First-principles data

## Nb2Br5Cl3 [Cm, monoclinic]
PET-MAD-S 1.6+D3(BJ) (machine-learned potential) results
B_0: 17 GPa

## CdAl4 [R-3m, rhombohedral]
DFT (PBE) results
B_0: 64 GPa

## HfTaN2 [P-6m2, hexagonal]
DFT (PBE) results
B_0: 293 GPa

## YCu [Pm-3m]
SevenNet-l3i5 (machine-learned potential) results
B_0: 69 GPa
expt.: bulk modulus = 70.1 GPa (single crystal, from measured single-crystal elastic constants)

## BiSbAs2O8 [Pm]
DFT (PBEsol) results
B_0: 41 GPa

## Zr6CN5 [C2/m, monoclinic]
PET-MAD-S 1.6 (machine-learned potential) results
B_0: 212 GPa

## Sn3Si2Ge5 [R3m, rhombohedral]
PET-MAD-S 1.6 (machine-learned potential) results
B_0: 57 GPa

## Ta2NbSi6 [C222, orthorhombic]
PET-OMat-S (machine-learned potential) results
B_0: 178 GPa

## Ca3GeN [Pm-3m]
DFT (PBEsol) results
B_0: 60 GPa

## CsKTe3 [Cmc2_1, orthorhombic]
PET-OMat-S (machine-learned potential) results
B_0: 12 GPa

## beta-Sn3N4 [P6_3/m, hexagonal]
DFT (PBE) results
B_0: 104 GPa
expt.: Sn3N4 (Fd-3m): bulk modulus = 158 GPa (powder, high-pressure X-ray diffraction in argon)

## Fe4CoPt2Ni [Cm]
PET-OMat-S (machine-learned potential) results
B_0: 158 GPa

## B2 AlRu
PET-MAD-S 1.6 (machine-learned potential) results
B_0: 200 GPa
expt.: bulk modulus = 208 GPa

## LiAlSiGeO6 [C2, monoclinic]
SevenNet-0 (machine-learned potential) results
B_0: 118 GPa

## PbSnI6 [R3, rhombohedral]
MACE-MPA-0+D3(BJ) (machine-learned potential) results
B_0: 12 GPa

## HfZrBr8 [P2]
PET-MAD-S 1.6+D3(BJ) (machine-learned potential) results
B_0: 13 GPa